Crystal & Symmetry & Theory & Remark & Result & observed \\
\hline
Co$_{3}$Al$_{2}$B$_{2}$ & Cmmm, #65 & OFR2 & - & computed band gap 0.00 eV & - \\
ScYN2 & P4/nmm & LMBJ & - & hole mass (harmonic mean over directions) 0.408 m_e & - \\
Li$_{2}$MgPbSe$_{3}$S & P1, #1 & PET-OMAD-S (machine-learned potential) & - & formation energy -0.83 eV/atom & - \\
PdCu & P$\bar{6}$m2, #187 & r2SCAN & - & resistivity at 300 K 3.5 μΩ cm & PdCu (Pm-3m): resistivity 5.48 μΩ cm (polycrystal, 295 K, resistometry) \\
TiSiO$_{4}$ & P6$_{3}$mc, #186 & GAM & without LO-TO splitting & highest zone-center phonon 1101 cm-1 & - \\
Ag$_{3}$SbO$_{4}$ & P$\bar{4}$3n, #218 & HSE12 & - & volume 15.8 Å³/atom & - \\
HfV$_{2}$Rh$_{9}$ & P$\bar{3}$m1, #164 & optPBE-vdW & - & density of states within about 0.4 eV of the Fermi level 0.795 states/eV per atom; energy of mixing from VRh3 and HfRh3 in the Pm-3m structure 6.961 meV/atom & - \\
La$_{2}$Rh$_{4}$ZnIn$_{5}$ & Cmmm, #65 & r2SCAN & - & volume 21.0 Å³/atom & - \\